Q: What does rev-vdW-DF2 give for HfVSn2S8 (space group P3m1) (-0.5% biaxial strain in the (0001) plane)?
A: The cell volume per atom is 21.2 Å³ per atom.

In the lab, Lu2Si2O7 (C2/m) shows a volume of 12.51 Å³/atom (293 K, diffraction).
Q: What does HSE06 give for Lu2Si2O7 (space group C2/m)?
A: The cell volume per atom is 12.6 Å³ per atom.

Task: estimate the rVV10 result for FeSnPb2O6 (space group R-3) (R-3 order with 0% unlike pairs) (remark: doubtful).
Answer: cell volume per atom 15.5 Å³ per atom

Q: What does HSE06 give for AlCu2Pt2 (space group #166)?
A: The cell volume per atom is 13.9 Å³ per atom.

Task: estimate the PET-OMAD-S (machine-learned potential) result for CdPd6Sb (space group #123).
Answer: cell volume per atom 15.6 Å³ per atom

Q: What does PBEsol give for AsBaCuOSr (space group #6) (Pm-ordered, unlike-pair fraction 64%)?
A: The cell volume per atom is 22.3 Å³ per atom.

Q: What does PBEsol give for Al3CoCu2 (space group #164)?
A: The cell volume per atom is 12.3 Å³ per atom.

Q: What does PET-OMat-S (machine-learned potential) give for InNi4SbSn2 (space group #25)?
A: The cell volume per atom is 16.7 Å³ per atom.

Task: estimate the LDA result for AlAuHf2 (space group #139).
Answer: cell volume per atom 17.9 Å³ per atom

Q: What does PET-MAD-S 1.6 (machine-learned potential) give for C4MoSi2Zr (space group #156) (P3m1-ordered, unlike-pair fraction 20%)?
A: The cell volume per atom is 12.3 Å³ per atom.

Q: What does PBEsol give for AlMo5Ti (space group #42) (at p = 3 GPa)?
A: The cell volume per atom is 15.1 Å³ per atom.

Q: What does SCAN+rVV10 give for Al3AsGaSb3 (space group #156)?
A: The cell volume per atom is 27.6 Å³ per atom.

Task: estimate the r2SCAN result for Nb2Pd3Pt (space group #25).
Answer: cell volume per atom 15.7 Å³ per atom

Task: estimate the PBEsol result for AgMnSe4SnZn (space group #5) (parallel spin alignment).
Answer: cell volume per atom 25.6 Å³ per atom

In experiments on Sn2V (Fddd), the volume is 20.24 Å³/atom (diffraction).
Q: What does HSE06 give for Sn2V (space group #70)?
A: The cell volume per atom is 19.8 Å³ per atom.

Task: estimate the GFN1-xTB (tight binding) result for Nb6PbS16 (space group #38) (at p = 4 GPa) (remark: doubtful: it relaxed to a cell whose proportions differ from the given one's by over 8%).
Answer: cell volume per atom 18.7 Å³ per atom